Computed values

crystal; space group; system; functional; remark; result; measured
borazine (BNH2); -; -; rVV10; -; lowest optical phonon at the zone centre (negative if imaginary) 48.05 cm⁻¹; -
monoclinic Mg5MnS6; C2/m, no. 12; -; HSE12s; -; largest spin moment on one atom 4.569 μB; -
orthorhombic Li2SiSe3; Cmc21, no. 36; -; DFT (PBEsol); -; formation energy -0.85 eV per atom; -
Co2AlIn; P-3m1; on the lattice of Rh2AlIn; DFT-LDA; -; magnetic moment 0.12 μB per atom; -
triclinic C32H26P2O4; P-1, no. 2; -; HSE06+D3(BJ); -; lowest optical phonon at the zone centre (negative if imaginary) 38.51 cm⁻¹; -
orthorhombic SrPb4Se4S; Immm, no. 71; (100) plane strained biaxially by -2%; AK13; -; calculated smallest direct gap 1.718 eV; -
orthorhombic Ga5Sb2AsS3; Pmm2, no. 25; -; DFT (PBEsol); without LO-TO splitting; highest zone-center phonon 402 cm⁻¹; -
orthorhombic Cd2PtSn; Cmc21, no. 36; -0.5% [001] uniaxial strain; r2SCAN meta-GGA; -; "longest distance from Cd to its first shell of neighbours 3.550 Å; mean transverse strain 0.202 %"; -
tetragonal CaHfPb2O6; P4mm, no. 99; -; MACE-MPA-0 (machine-learned potential); -; formation energy -2.23 eV per atom; -
tetragonal NaSrHfNbO6; P4/nmm, no. 129; -; TPSSh; doubtful: it includes the strain energy of another functional's geometry; energy relative to the F-43m order 21.82 meV/atom; -
tetragonal Cs2US4; I4/mmm, no. 139; -; DFT (PBEsol); -; electron effective mass 0.87 electron masses; -
tetragonal Ti2MoAl; P4/mmm, no. 123; -; PBEsol+DMFT; -; "largest lasting moment of a d shell in the paramagnet 0.082 μB; largest instantaneous moment of a d shell 1.728 μB; mass enhancement of the quasiparticles 1.129"; -
tetragonal WIrNi2Ge2; P4mm, no. 99; -; PET-OMat-S (machine-learned potential); -; lowest optical phonon at the zone centre (negative if imaginary) 82.14 cm⁻¹; -
cubic TiPdPb; F-43m, no. 216; -; r2SCAN meta-GGA; -; bulk modulus 119 GPa; -
monoclinic ordered GeSe0.75Te0.25; Pm, no. 6; -; rSCAN; doubtful: it includes the strain energy of another functional's geometry; formation energy -0.14 eV per atom; -
triclinic HfPtS4; P1, no. 1; -; rev-vdW-DF2; -; volume 20.6 Å³ per atom; -
tetragonal Na2SnBrI3; I4mm, no. 107; -; PET-OMat-S (machine-learned potential); -; volume 44.7 Å³ per atom; -
delafossite PdCoO2; R-3m; -1% uniaxial strain along [0001]; MACE-MPA-0 (machine-learned potential); -; "energy relative to the unstrained cell 0.886 meV/atom; uniaxial stress, positive in tension -2.693 GPa"; -
monoclinic ordered Sr0.5Ca0.5Si0.75Ge0.25N; Pm, no. 6; -; r2SCAN meta-GGA; -; density of states within about 0.4 eV of the Fermi level 0.180 states/eV per atom; -
monoclinic Ba5Hg; C2/m, no. 12; -; AM05; -; density of states within about 0.2 eV of the Fermi level 1.305 states/eV per atom; -
orthorhombic MgInF5; Immm, no. 71; -; r2SCAN meta-GGA; -; "onset of strong absorption (10 per μm) 5.934 eV; reflectance at 589 nm 3.176 %; refractive index at 589 nm 1.434; extinction coefficient at 589 nm 0.000; refractive index at 193 nm 1.539; extinction coefficient at 193 nm 0.241"; -
tetragonal EuCu2Si2; I4/mmm, no. 139; -; DFT (PBEsol); -; magnetic moment 1.34 μB per atom; -
orthorhombic Pd5AuCu8; Amm2, no. 38; at 10 GPa; AM05; -; density of states within about 0.4 eV of the Fermi level 0.433 states/eV per atom; -
calcium ferrite-type CaAl2O4; -; (001) plane strained biaxially by +1.5%; r2SCAN meta-GGA; -; calculated smallest direct gap 5.558 eV; -
orthorhombic benzene (C6H6); Pbca, no. 61; (010) plane strained biaxially by +1.5%; r2SCAN+D3(BJ); -; volume 9.4 Å³ per atom; unstrained C6H6 (Pbca): volume = 10.30 Å³/atom (150 K, diffraction)
orthorhombic Cr3Fe; Cmcm, no. 63; (001) plane strained biaxially by -1.6%; PBEsol+DMFT; -; "largest lasting moment of a d shell in the paramagnet 1.122 μB; largest instantaneous moment of a d shell 2.021 μB; mass enhancement of the quasiparticles 2.109"; -
cubic BaMgBiTaO6; F-43m, no. 216; -; r2SCAN meta-GGA; -; electron effective mass 0.30 electron masses; -
rhombohedral Mg4RhNi2Ag; R-3m, no. 166; -; SCAN+rVV10; -; calculated band gap 0.00 eV; -
cubic carbon disulfide (CS2); Pa-3, no. 205; (001) plane strained biaxially by -0.8%; rev-vdW-DF2; -; volume 25.8 Å³ per atom; -
HoFe3B2; P6/mmm; -; DFT-LDA; doubtful: a reported test of magnetic order or of stability may not show what is said of it; magnetic moment 1.07 μB per atom; -
rhombohedral phosphorus (P); R-3m, no. 166; at 4 GPa; r2SCAN+D3(BJ); -; hole mass (harmonic mean over directions) 0.774 m_e; P (black phosphorus, Cmce) at ambient pressure: hole mass = 0.166 m_e (single crystal, cyclotron mass, field perpendicular to bc plane, 10.4 meV, cyclotron resonance)
monoclinic CaK2I4; C2/m, no. 12; at the lattice parameters of CaTl2I4; PET-MAD-S 1.6 (machine-learned potential); -; bulk modulus 12 GPa; -